Formula, Symmetry, Case, Theory, Remark, Result, experimental value
SrCd, -, "(110) film, about 11 Å thick, with La for the outermost Sr", r2SCAN+rVV10, -, density of states within about 0.2 eV of the Fermi energy 0.749 states/eV per atom, -
Rh(110), -, 6.7 Å film, PBE, -, work function Φ 4.54 eV, work function 4.8 eV ((110) face)
NbTaN2, Pmm2, "neutral antisite niobium on the tantalum sublattice, 32-atom cell, from the pure elements", AM05, doubtful: it includes the strain energy of another functional's geometry, ΔE_f 0.01 eV, -
W2S3Se, R3m, "antimony replacing sulfur (site 1 of 3), 1 in 12", PBE+D3(BJ), -, lattice parameter along the a axis 3.213 angstrom; c 36.82 angstrom; average of the 3 shortest interatomic distances from the doping site 2.740 angstrom; relative change in mean atomic volume 1.719 %, -